First-principles data

Task: estimate the WC result for InGa₃Al₂As₄N₂ (Cm).
Answer: formation energy -0.37 eV per atom

Task: estimate the vdW-DF result for SnGe₂O₆ (C2).
Answer: formation energy -1.44 eV per atom

Task: estimate the PBE result for anti-CdI2-type disilver monofluoride.
Answer: formation energy -0.70 eV per atom
When it is measured, the formation enthalpy is -0.7279 eV/atom (anti-CdI2 type, 298 K).

Task: estimate the PBE result for α-moly disilicide (I4/mmm) (remark: doubtful: it includes the strain energy of another functional's geometry).
Answer: formation energy -0.49 eV per atom
Experiment gives MoSi2 (I4/mmm) a formation enthalpy of -137 kJ/mol (give or take 0.016, at 298 K, by combustion calorimetry).

Q: What does PBE give for Mg5ZnO6 (P31m)?
A: The formation energy is -2.46 eV per atom.

Task: estimate the LDA result for SiH (P-3m1).
Answer: formation energy 0.01 eV per atom

Task: estimate the PBEsol result for Zr₃MoC₄ (C2/m).
Answer: formation energy -0.72 eV per atom

Q: What does PET-OMat-S (machine-learned potential) give for CoPtSi₄ (R-3m)?
A: The formation energy is -0.46 eV per atom.

Task: estimate the PBEsol result for Li₂GeSe₃ (Cc) (remark: doubtful: it includes the strain energy of another functional's geometry).
Answer: formation energy -0.74 eV per atom

Q: What does PET-OMAD-S (machine-learned potential) give for HfZr₂CN₂ (Imm2)?
A: The formation energy is -1.69 eV per atom.

Q: What does LDA give for H₁₆As₃PF₄ (Cm) (remark: doubtful: it includes the strain energy of another functional's geometry)?
A: The formation energy is -0.57 eV per atom.

Q: What does PBEsol give for MnFeCo₆Pt₂Ni₆ (I-42m)?
A: The formation energy is -0.02 eV per atom.